Computed values

Experiment gives bulk Se0.5Te0.5 (alloy, P3121) an optical gap of 0.75 eV (approximate, nominal composition, optical absorption). the (001) TeSe surface (P212121) (11.2-Å-thick slab) was studied in HSE06, where its calculated direct band gap equals 1.124 eV. the (010) Mg2C3 surface (C2/m) (7.0-Å-thick slab) was studied in HSE06, where its calculated direct band gap equals 2.485 eV. A 2D slab of ordered W0.25Mo0.75SeTe (Cm) (3 ML) was studied in HLE16 (remark: doubtful: the gap is so narrow that the bands may be crossed or inverted), where its calculated direct band gap equals 0.034 eV. The (100) surface of In4AlP2Sb3 (C2) (4.9 Å film) was studied in HSE06 (remark: doubtful: the run may have ended in a false, metastable or unconverged electronic or spin state), where its calculated direct band gap equals 0.333 eV. Within HISS, the (100) LuAgTe2 surface (P-421m) (10.3-Å-thick slab) is found to have a calculated direct band gap of 1.655 eV. In experiments on Lu2O3 (Ia-3), the band gap is 5.5 eV. Within PBEsol, Lu2O3 (R-3c) is found to have a calculated direct band gap of 3.957 eV. In experiments on bulk CaMoO4 (tetragonal scheelite, I41/a), the band gap is 4.5 eV (single crystal, optical absorption). the (101) scheelite-type CaMoO4 surface (9.5-Å-thick slab) was studied in HISS, where its calculated direct band gap equals 6.124 eV. the (10-10) CsInBr3 surface (R-3) (7.0-Å-thick slab) was studied in HISS, where its calculated direct band gap equals 2.295 eV. the (11-20) ordered Cd0.5Hg0.5O surface (R-3m) (3.5-Å-thick slab) was studied in PBEsol, where its calculated direct band gap equals 2.027 eV. Within HSE06+D3, a 2D slab of NbPo2H (R3m) (1L nanosheet) is found to have a calculated direct band gap of 2.101 eV. The (11-20) surface of HgGa4As4S (R3m) (4.0 Å film) was studied in PBEsol (remark: doubtful: the cells may differ in a second way, such as a distortion that only some of them made, so their differences needn't come from the stated change), where its calculated direct band gap equals 1.556 eV. A (010)-oriented slab of ordered Mg0.2Cd0.2Zn0.6Te (roughly 9 angstroms thick, using the ordered phase's crystallographic axes) was studied in HSE06, where its calculated direct band gap equals 2.779 eV. the (100) Ga4GeSb2Te surface (I-42m) (12.1-Å-thick slab) was studied in HSE06, where its calculated direct band gap equals 0.882 eV. Experimentally, Ca2ZnN2 (I4/mmm) has a smallest direct gap of 1.9 eV (crystalline Ca2ZnN2, powder). Ca2ZnN2 (I4/mmm) was studied in PBEsol, where its calculated direct band gap equals 1.009 eV. In2Ga4As3Sb3 (P31m) was studied in HSE06, where its calculated direct band gap equals 0.310 eV. YHfCoAs2 (P63mc) was studied in HSE06, where its calculated direct band gap equals 0.304 eV. Within HSE06, the (100) RbMgBi surface (P4/nmm) (9.9-Å-thick slab) is found to have a calculated direct band gap of 0.920 eV. Within HSE06, the (110) Pb2SeO4F2 surface (C2/c) (8.7-Å-thick slab) is found to have a calculated direct band gap of 5.092 eV. MgS2 (R-3m) was studied in LDA, where its calculated direct band gap equals 0.876 eV. the (10-10) beta-Ge3N4 surface (P63/m) (13.9-Å-thick slab) was studied in PBEsol, where its calculated direct band gap equals 1.790 eV. Within HSE06, the (11-20) Al2B2P3Sb surface (R3m) (9.1-Å-thick slab) is found to have a calculated direct band gap of 1.306 eV. the (11-20) InAlO3 surface (R3c) (5.1-Å-thick slab) was studied in HSE06, where its calculated direct band gap equals 3.161 eV. Within HSE06, the (100) ZnIn2GeN4 surface (I-42m) (9.5-Å-thick slab) is found to have a calculated direct band gap of 0.212 eV. Within LDA, CuCdGaS3 (Cm) (remark: doubtful: the gap is so narrow that the bands may be crossed or inverted) is found to have a calculated direct band gap of 0.030 eV.